Simulation summary

DFT (PBE) predicts that xenotime YPO4 (space group I41/amd) has a mean electronic dielectric constant ε∞ of 3.288, a static refractive index n(0) averaged over directions of 1.813 and a birefringence (ne − no) of 0.118. Experimentally, YPO4 (I41/amd) has a refractive index of 1.72 and a size of the birefringence of 0.096 (xenotime). DFT (PBE) predicts that KLaTi2O6 (space group No. 225) has a mean electronic dielectric constant ε∞ of 6.737, a static refractive index n(0) averaged over directions of 2.595 and a birefringence (ne − no) of 0.000. DFT (PBEsol) predicts that Sr2ScVO6 (space group No. 87) has a mean electronic dielectric constant ε∞ of 6.548. DFT-LDA gives Zn4TeSe3 (space group P-43m) (remark: doubtful) a mean electronic dielectric constant ε∞ of 8.421. PBE+D3(BJ) gives Hf2ZrS4Se2 (space group No. 12) (remark: doubtful) a mean electronic dielectric constant ε∞ of 10.76 and a static refractive index n(0) averaged over directions of 3.280. DFT (PBE) predicts that CsCl-type CsI (space group Pm-3m) has a mean electronic dielectric constant ε∞ of 3.194, a static refractive index n(0) averaged over directions of 1.787 and a birefringence (ne − no) of 0.000. Experiment gives it an electronic permittivity of 3.09 (298 K) and a refractive index of 1.7876 (CsCl structure, at 589 nm, 298 K). DFT (PBEsol) gives K2Pb2Si2O7 (space group No. 147) a mean electronic dielectric constant ε∞ of 3.501, a static refractive index n(0) averaged over directions of 1.871 and a birefringence (ne − no) of -0.196. When K2Pb2Si2O7 (phase not stated) is measured, the refractive index is 1.93 (at 589 nm, middle principal value). PBE+D3(BJ) gives CdI2-type magnesium bromide a mean electronic dielectric constant ε∞ of 3.433, a static refractive index n(0) averaged over directions of 1.853 and a birefringence (ne − no) of -0.092. DFT (PBEsol) gives NaLiAg2Cl4 (space group No. 25) a mean electronic dielectric constant ε∞ of 3.885 and a static refractive index n(0) averaged over directions of 1.971. DFT (r2SCAN) gives ordered Ga0.5Al0.5N (space group No. 156) a mean electronic dielectric constant ε∞ of 4.757, a static refractive index n(0) averaged over directions of 2.181 and a birefringence (ne − no) of 0.034. In the lab, Ga0.5Al0.5N (alloy, P63mc) shows an electronic permittivity of 4.4 (film, in the basal plane, infrared ellipsometry). DFT (PBE) gives TiSiO4 (space group Cmmm) (remark: doubtful) a mean electronic dielectric constant ε∞ of 5.724 and a static refractive index n(0) averaged over directions of 2.393. DFT (PBE) gives ordered AlSb0.75As0.25 (space group No. 215) (remark: doubtful: the k-mesh, or the interpolation on it, may be too coarse) a mean electronic dielectric constant ε∞ of 11.91. DFT (PBEsol) gives lithium antimonide (Li3Sb) (space group No. 71) (remark: doubtful) a mean electronic dielectric constant ε∞ of 10.05 and a static refractive index n(0) averaged over directions of 3.171. DFT (PBEsol) predicts that Cu4IBr3 (space group P-43m) (remark: doubtful: differences from other cells or methods may come from unequal k-meshes, smearings or other settings) has a mean electronic dielectric constant ε∞ of 8.191 and a static refractive index n(0) averaged over directions of 2.862. DFT-LDA gives KRbSn2O3 (space group No. 166) (remark: doubtful) a mean electronic dielectric constant ε∞ of 5.816 and a static refractive index n(0) averaged over directions of 2.412. DFT (r2SCAN) predicts that K2NaSbS4 (space group No. 121) has a mean electronic dielectric constant ε∞ of 3.868, a static refractive index n(0) averaged over directions of 1.967 and a birefringence (ne − no) of 0.020.